Simulation summary

NbCo4Al in F-43m, uniaxial strain ε = -1.5% along [001] by r2SCAN => volume 11.8 Å³/atom
Ti2Mo2Se5Te3 in P3m1, (0001)-plane biaxial strain: +3% by r2SCAN+rVV10 => volume 24.4 Å³/atom
Sr4ZnIn in P4/mmm by PBEsol => volume 37.0 Å³/atom
LaAgGa6 in P4/mmm by optB88-vdW => volume 20.8 Å³/atom
CaMg7 in P-6m2 by PBEsol => volume 24.5 Å³/atom
Ti3V3C2N4 in P3m1 by MACE-MPA-0 (machine-learned potential) => volume 9.2 Å³/atom
CaAg2O4 in I4_1/a by PBEsol => volume 12.5 Å³/atom
HfNb2Ni6Ga3 in Immm by SevenNet-l3i5 (machine-learned potential) => volume 13.7 Å³/atom
La2Ag2SbP in P-6m2 by r2SCAN => volume 24.9 Å³/atom
delafossite ScCuO2 in R-3m, +1% biaxial strain in the (11-20) plane by MACE-MPA-0 (machine-learned potential) => volume 13.3 Å³/atom [experimental value: unstrained ScCuO2 (R-3m): volume 12.75 Å³/atom (diffraction)]
ZnO in F-43m by r2SCAN => volume 11.9 Å³/atom [experimental value: ZnO (P63mc): volume 11.90 Å³/atom (293 K, diffraction)]
MnNi2Zn4 in R-3m by r2SCAN => volume 12.8 Å³/atom
Li6NCl3 in P-3m1 by PBEsol+D3(BJ) => volume 13.4 Å³/atom
Ag2Ga2STe3 in C2, at 1.5 gigapascals by HSE06 => volume 27.5 Å³/atom
MgCd5S4Te2 in Cm by r2SCAN => volume 28.0 Å³/atom
LiAuH2 in R-3m, uniaxial strain ε = -2% along [11-20] by r2SCAN => volume 10.6 Å³/atom